When Cs₂AgGdBr₆ (space group Fm3̄m) is calculated with DFT (PBEsol), the E_form is -1.57 eV/atom.
We ran DFT (r2SCAN) on PTeO₃F₃ (space group Cc) and found that its calculated energy band gap is 5.09 eV.
We ran DFT (r2SCAN) on ThCoAl (space group Pnma) (no spin) and found that its E_form is -0.38 eV/atom.
We ran DFT (r2SCAN) on CaMnOsGe2 (space group I-4m2) and found that its volume is 17.9 Å³/atom.
When TlCrO3 (Pnma) is measured, the ordered moment is 2.46 μB (for Cr, 1.5 K, neutron powder diffraction). When TlCrO₃ (space group R3c) is calculated with DFT (r2SCAN), the maximum atomic magnetic moment μ_max is 2.35 Bohr magnetons, the μ_0M_s is 0.00 T and the lowest energy among non-FM spin configurations, referenced to FM is -34 meV per magnetic atom.
We ran r²SCAN+U on orthorhombic Ca₃Mn₂O₇ (space group Cmc2₁) and found that its E_form is -2.68 eV/atom.
When MoMnP (space group P6̄2m) (j: 0.84, double counting: fixed, kelvin: 600) is calculated with PBEsol+DMFT at 600 K with J = 0.84 eV and a fixed double counting, the minimum of the magnetic-ion character at the VBM and at the CBM (DMFT, 0 if gapless or if the gap is set by a wide band) is 0.0 %.
We ran hybrid DFT (HSE06) on K₂OsO₂(OH)₄ (space group I4mm) and found that its calculated energy band gap is 2.10 eV.
When YBr₃ (yttrium bromide) (space group R3̄) is calculated with hybrid DFT (HSE06), the calculated energy band gap is 5.08 eV.
When YB₂C₂ (space group P4/mbm) (wavelength: 633, thickness: 10) is calculated with DFT (r2SCAN), the plasma energy (minimum over polarisation directions) is 5.19 eV, the ratio of the second-largest to the largest principal plasma energy is 1, the width of the transparency window above the lowest plasmon is 0.00 eV, the 633 nm reflectivity is 43 %, the plasmonic FOM (−Re ε/Im ε) at 633 nm is 0.03 and the L* colour parameter is 57.
We ran the Hubbard-I limit (on PBEsol, with multiplets scaled as the lanthanides' are) on BiCmBr₆ (space group R3) and found that its valence of the f ion in the Hubbard-I limit is 3 and its energy cost of promoting an electron from the occupied bands into the f states within Hubbard-I is 5.0 eV.
When GaAlP2 (space group P-4m2) is calculated with r²SCANh, the magnetization M is 0.00 Bohr magnetons per atom.
When Ca₂AlVO₆ (space group R3̄) is calculated with r²SCAN+U, the calculated energy band gap is 1.89 eV.
We ran r²SCAN+rVV10 on ScSiTe3 (space group R-3) and found that its E_form is -0.80 eV/atom.
When KB₃P₄ (space group P4̄2₁m) is calculated with r²SCAN+rVV10, the magnetization M is 0.00 Bohr magnetons per atom.
When pyrochlore lutetium titanate is calculated with DFT (r2SCAN), the calculated min. direct gap is 3.13 eV.